MnO$_6$P$_2$ (space group C2/c) by r²SCAN+U → largest atomic moment 4.21 μB, magnetisation 0.00 T, lead of parallel spins over the best other order -2.4 meV per magnetic atom
C$_3$Cr$_2$Ta$_2$ (space group R-3m) by r2SCAN → largest atomic moment 1.99 μB, magnetisation 0.00 T, size of the spin polarisation at Fermi level 0.00 %, lead of parallel spins over the best other order -129 meV per magnetic atom
Cu$_2$MgO$_8$P$_2$ (space group P1) by r²SCAN+U+rVV10 → largest atomic moment 0.76 μB, magnetisation 0.00 T, lead of parallel spins over the best other order -4 meV per magnetic atom
Co$_7$Ge (space group Pmm2) by r2SCAN → largest atomic moment 1.95 μB, magnetisation 1.58 T, size of the spin polarisation at Fermi level 55 %, lead of parallel spins over the best other order 111 meV per magnetic atom
langasite-type Ba$_3$Fe$_3$NbO$_{14}$Si$_2$ by r²SCAN+U (remark: the magnetic order is undecided) → largest atomic moment 3.81 μB, magnetisation 0.17 T, lead of parallel spins over the best other order -21 meV per magnetic atom [observed: ordered moment 4.04 μB (for Fe, 1.5 K, neutron powder diffraction)]
O$_4$TiV$_2$ (space group Imma) by r²SCAN+U → largest atomic moment 2.11 μB, magnetisation 0.00 T, lead of parallel spins over the best other order -213 meV per magnetic atom
Ba3NbO6 (space group P1) by r2SCAN (remark: the magnetic order is undecided) → largest atomic moment 0.53 μB, magnetisation 0.07 T, lead of parallel spins over the best other order 0.0 meV per magnetic atom
Cu$_4$KMgO$_{13}$V$_3$ (space group P2$_1$/m) by r²SCAN+U → largest atomic moment 0.71 μB, magnetisation 0.00 T, lead of parallel spins over the best other order -11 meV per magnetic atom
GeMn$_2$O$_4$ (space group Fd-3m) by r²SCAN+U → largest atomic moment 4.22 μB, magnetisation 0.00 T, lead of parallel spins over the best other order -56 meV per magnetic atom
SrZn (space group Cmcm) by r2SCAN (remark: the magnetic order is undecided) → largest atomic moment 0.03 μB, magnetisation 0.03 T, size of the spin polarisation at Fermi level 3 %
double perovskite Ba$_2$MnMoO$_6$ by r²SCAN+U → largest atomic moment 4.22 μB, magnetisation 0.00 T, lead of parallel spins over the best other order -12 meV per magnetic atom [observed: ordered moment 4.04 μB (cubic rock-salt-ordered double perovskite, powder, for Mn, neutron diffraction)]
Ir$_5$Mn$_3$ (space group Cmmm) by r2SCAN → largest atomic moment 3.52 μB, magnetisation 0.22 T, size of the spin polarisation at Fermi level 49 %, lead of parallel spins over the best other order -201 meV per magnetic atom
Pr$_5$Sn$_3$ (space group I4/mcm) by r2SCAN (remark: 4f moments left out; the magnetic order is undecided) → largest atomic moment 0.33 μB, magnetisation 0.15 T, size of the spin polarisation at Fermi level 44 %, lead of parallel spins over the best other order 16 meV per magnetic atom
F$_5$PdRb$_2$ (space group P4/mmm) by r2SCAN → largest atomic moment 0.41 μB, magnetisation 0.00 T, lead of parallel spins over the best other order -56 meV per magnetic atom
CoPd$_2$ (space group Immm) by r2SCAN → largest atomic moment 2.28 μB, magnetisation 0.77 T, size of the spin polarisation at Fermi level 59 %, lead of parallel spins over the best other order 114 meV per magnetic atom
NaBi2FeO6 (space group R3) by r²SCAN+U → largest atomic moment 3.97 μB, magnetisation 0.00 T, lead of parallel spins over the best other order -3 meV per magnetic atom
Fe$_6$Ga$_6$Y (space group Immm) by r2SCAN → largest atomic moment 2.47 μB, magnetisation 0.83 T, size of the spin polarisation at Fermi level 46 %, lead of parallel spins over the best other order 8 meV per magnetic atom [observed: Fe6Ga6Y (alloy, I4/mmm): ordered moment 1.68 μB (for Fe, 15 K, neutron powder diffraction), saturation moment per atom 0.6615 μB (magnetization)]
FeIn$_2$S$_4$ (space group P-3m1) by r²SCAN+rVV10 (remark: the magnetic order is undecided) → largest atomic moment 3.46 μB, magnetisation 0.00 T
CePtZn (space group Pnma) by r2SCAN (remark: the magnetic order is undecided) → largest atomic moment 0.90 μB, magnetisation 0.19 T, size of the spin polarisation at Fermi level 50 %, lead of parallel spins over the best other order 0.0 meV per magnetic atom
Co$_3$Ni$_8$ (space group C2/m) by PBEsol → largest atomic moment 1.73 μB, magnetisation 1.03 T, size of the spin polarisation at Fermi level 73 %, lead of parallel spins over the best other order 20 meV per magnetic atom
NiV11O18 (space group P1) by r²SCAN+U (remark: the magnetic order is undecided) → largest atomic moment 1.63 μB, magnetisation 0.73 T, size of the spin polarisation at Fermi level 100 %, lead of parallel spins over the best other order -9 meV per magnetic atom
Mn5Fe5Ga2 (space group C2/m) by r2SCAN → largest atomic moment 3.80 μB, magnetisation 1.66 T, size of the spin polarisation at Fermi level 42 %, lead of parallel spins over the best other order -32 meV per magnetic atom
Ga$_2$NV$_4$ (space group I4$_1$/amd) by r2SCAN → largest atomic moment 0.91 μB, magnetisation 0.32 T, size of the spin polarisation at Fermi level 15 %, lead of parallel spins over the best other order -22 meV per magnetic atom
CsCl-type CoZr by r2SCAN → largest atomic moment 1.50 μB, magnetisation 0.35 T, size of the spin polarisation at Fermi level 56 %, lead of parallel spins over the best other order 17 meV per magnetic atom
Li$_4$Ni$_3$O$_{16}$Sb$_2$Ti$_3$ (space group C2) by r²SCAN+U → largest atomic moment 1.69 μB, magnetisation 0.00 T, lead of parallel spins over the best other order -4 meV per magnetic atom
schafarzikite-type NiO$_4$Sb$_2$ by r²SCAN+U → largest atomic moment 1.70 μB, magnetisation 0.00 T, lead of parallel spins over the best other order -6 meV per magnetic atom
Co$_2$In$_4$Sc$_3$ (space group P-6) by r²SCAN+rVV10 (remark: the magnetic order is undecided) → largest atomic moment 1.07 μB, magnetisation 0.04 T, size of the spin polarisation at Fermi level 34 %, lead of parallel spins over the best other order -14 meV per magnetic atom
MnO$_4$V (space group Cmcm) by r²SCAN+U → largest atomic moment 3.28 μB, magnetisation 0.00 T, lead of parallel spins over the best other order -8 meV per magnetic atom
AlMo$_2$O$_6$ (space group P4$_2$/mnm) by HSE06 → largest atomic moment 0.42 μB, magnetisation 0.00 T, lead of parallel spins over the best other order -22.1 meV per magnetic atom
BaLa2Ru (space group Pmmn) by r2SCAN (remark: the magnetic order is undecided) → largest atomic moment 0.12 μB, magnetisation 0.02 T, size of the spin polarisation at Fermi level 24 %
GeMn$_8$ (space group I4/mmm) by PBEsol → largest atomic moment 1.37 μB, magnetisation 0.00 T, size of the spin polarisation at Fermi level 0.00 %, lead of parallel spins over the best other order -19 meV per magnetic atom
MnO$_6$TeZn (space group P4$_2$nm) by r²SCAN+U → largest atomic moment 2.68 μB, magnetisation 0.37 T, lead of parallel spins over the best other order 8 meV per magnetic atom